Task: estimate the DFT (r2SCAN) result for Pb3Sn2CdS6 in C2/m, No. 12 (remark: without LO-TO splitting).
Answer: highest Γ-point phonon frequency 243 cm^-1

Q: What does rVV10 give for C12O12Ru4S4 in I-43m, No. 217 (under an applied pressure of 1.5 GPa) (remark: without LO-TO splitting)?
A: The highest Γ-point phonon frequency is 2071 cm^-1.

Task: estimate the PET-MAD-S 1.6 (machine-learned potential) result for RhAl3 in P63/mmc (remark: without LO-TO splitting).
Answer: highest Γ-point phonon frequency 383 cm^-1

Task: estimate the DFT-PBEsol result for CdSiO3 in P2_1/c, No. 14 (remark: without LO-TO splitting).
Answer: highest Γ-point phonon frequency 1102 cm^-1

Q: What does SevenNet-l3i5 (machine-learned potential) give for VCrIr6 in P4/mmm, No. 123 (remark: without LO-TO splitting)?
A: The highest Γ-point phonon frequency is 253 cm^-1.

Task: estimate the DFT-PBEsol result for CsNaGeF6 in P312, No. 149 (remark: without LO-TO splitting).
Answer: highest Γ-point phonon frequency 576 cm^-1

Q: What does hybrid DFT (HSE06) give for Pd2CuSn in P4/mmm (remark: without LO-TO splitting)?
A: The highest Γ-point phonon frequency is 198 cm^-1.

Task: estimate the DFT-PBEsol result for VNi in Pmma, No. 51 (remark: without LO-TO splitting).
Answer: highest Γ-point phonon frequency 308 cm^-1

Task: estimate the DFT-PBEsol result for WPd8 in I4/mmm, No. 139 (remark: without LO-TO splitting).
Answer: highest Γ-point phonon frequency 226 cm^-1

Q: What does Stillinger-Weber (force field) give for Cd3Zn3S2Se4 in P3m1, No. 156 (remark: without LO-TO splitting)?
A: The highest Γ-point phonon frequency is 422 cm^-1.

Task: estimate the MACE-MPA-0 (machine-learned potential) result for Nb4VC4 in I4/m, No. 87 (remark: without LO-TO splitting).
Answer: highest Γ-point phonon frequency 707 cm^-1

Q: What does PET-OMat-S (machine-learned potential) give for YIn2Ga6 in P6/mmm, No. 191 (remark: without LO-TO splitting)?
A: The highest Γ-point phonon frequency is 176 cm^-1.

Task: estimate the MACE-MPA-0 (machine-learned potential) result for Mn2Co3In in P-3m1, No. 164 (remark: without LO-TO splitting).
Answer: highest Γ-point phonon frequency 242 cm^-1

Task: estimate the PET-OMat-S+D3(BJ) (machine-learned potential) result for AuGaS2 in I-42d (remark: without LO-TO splitting).
Answer: highest Γ-point phonon frequency 355 cm^-1

Q: What does DFT-PBEsol give for Ag5Zn4Al in P4/mmm, No. 123 (remark: without LO-TO splitting)?
A: The highest Γ-point phonon frequency is 242 cm^-1.

Task: estimate the PET-OMat-S (machine-learned potential) result for HfNbN in P4/nmm, No. 129 (remark: without LO-TO splitting).
Answer: highest Γ-point phonon frequency 525 cm^-1

Task: estimate the MACE-MPA-0 (machine-learned potential) result for Mg3Zn4S5Se2 in R3m (remark: without LO-TO splitting).
Answer: highest Γ-point phonon frequency 358 cm^-1

Task: estimate the SevenNet-0 (machine-learned potential) result for Zn5HgSiO8 in Immm, No. 71 (remark: without LO-TO splitting).
Answer: highest Γ-point phonon frequency 591 cm^-1

Task: estimate the PET-OMat-S+D3(BJ) (machine-learned potential) result for Ba2Na4Sn2SeS5Te2 in Cm, No. 8 (remark: without LO-TO splitting).
Answer: highest Γ-point phonon frequency 333 cm^-1

Task: estimate the PET-OMAD-S (machine-learned potential) result for ZrTe2 in P-3m1, No. 164 (remark: without LO-TO splitting).
Answer: highest Γ-point phonon frequency 223 cm^-1

Q: What does rev-vdW-DF2 give for Ge3Se2Te in P3m1 (remark: without LO-TO splitting)?
A: The highest Γ-point phonon frequency is 191 cm^-1.

Task: estimate the DFT (r2SCAN) result for UCaO4 in R-3m (remark: without LO-TO splitting).
Answer: highest Γ-point phonon frequency 691 cm^-1
Measurements on it find a highest zone-centre phonon of 695 cm⁻¹ (powder, micro-Raman spectroscopy).

Q: What does DFT-PBEsol give for Al2GeS in I-42d, No. 122 (remark: without LO-TO splitting)?
A: The highest Γ-point phonon frequency is 390 cm^-1.

Q: What does DFT-PBEsol give for Ba2TiSnO6 in P4/mmm, No. 123 (in the Ba2ZrSnO6 lattice) (remark: without LO-TO splitting)?
A: The highest Γ-point phonon frequency is 600 cm^-1.

Task: estimate the DFT-PBEsol result for V2PdCu in P4/mmm, No. 123 (remark: without LO-TO splitting).
Answer: highest Γ-point phonon frequency 264 cm^-1

Q: What does PET-MAD-S 1.6 (machine-learned potential) give for LiAgAl2Se4 in I-42m, No. 121 (remark: without LO-TO splitting)?
A: The highest Γ-point phonon frequency is 412 cm^-1.

Task: estimate the MACE-MPA-0 (machine-learned potential) result for Sr2BaAsPO8 in R3m (remark: without LO-TO splitting).
Answer: highest Γ-point phonon frequency 957 cm^-1

Q: What does PET-OMat-S (machine-learned potential) give for Cu3AgZn in C2/c, No. 15 (remark: without LO-TO splitting)?
A: The highest Γ-point phonon frequency is 221 cm^-1.

Q: What does PET-OMat-S+D3(BJ) (machine-learned potential) give for C10H18Br2N4S2Sn in P-1, No. 2 (under an applied pressure of 0.5 GPa) (remark: without LO-TO splitting)?
A: The highest Γ-point phonon frequency is 3272 cm^-1.

Task: estimate the MACE-MPA-0 (machine-learned potential) result for WNb2O6 in C222, No. 21 (remark: without LO-TO splitting).
Answer: highest Γ-point phonon frequency 684 cm^-1

Task: estimate the DFT (LDA) result for TiAgAl in P6_3/mmc, No. 194 (remark: without LO-TO splitting).
Answer: highest Γ-point phonon frequency 329 cm^-1

Q: What does SevenNet-l3i5 (machine-learned potential) give for Zn2OSe in P4/nmm, No. 129 (remark: without LO-TO splitting)?
A: The highest Γ-point phonon frequency is 426 cm^-1.